First-principles data

Within DFT (PBEsol), KIF₂ (P6₃/mmc) (-3% biaxial strain in the (10-10) plane) is found to have a V/N of 24.8 Å³ per atom.
Within r2SCAN+D3(BJ), CsLiZnTe₂ (I4̄m2) is found to have a V/N of 30.7 Å³ per atom.
Within DFT-LDA, Ti₃Al (I4/mmm) is found to have a V/N of 15.7 Å³ per atom. When Ti3Al (P63/mmc) is measured, the volume is 16.72 Å³/atom (300 K, diffraction).
Cs₂Ag₂HfSe₃S (P1) was studied in DFT (PBEsol), where its V/N equals 29.8 Å³ per atom.